Computed values

Formula; Space group; System; Functional; Atomic volume [A^3/atom]; measured
ZrSiO4; Cmmm; -; PET-OMat-S (machine-learned potential); 11; ZrSiO4 (I41/amd): volume = 10.94 Å³/atom (diffraction)
Pd2Fe3; P4/mmm, no. 123; -; DFT-PBE; 13; -
AlInPAs; Pm, no. 6; -; DFT-PBEsol; 24; -
GeSi2O6; C2, no. 5; -; PET-OMAD-S (machine-learned potential); 13; -
BN; Fmm2; -2% uniaxial strain along [010]; DFT (LDA); 9; unstrained BN (F-43m): volume = 5.91 Å³/atom (diffraction)
Nb2TiHfN4; P2/m, no. 10; under biaxial strain of +0.75% in the (001) plane; DFT (r2SCAN); 11; -
silicon dioxide (SiO2); Cmcm, no. 63; under biaxial strain of +0.5% in the (100) plane; DFT (r2SCAN); 18; unstrained SiO2 (P3221): volume = 12.57 Å³/atom (diffraction)
anti-Ruddlesden–Popper Ba4As2O; I4/mmm; -; MACE-MPA-0 (machine-learned potential); 34; -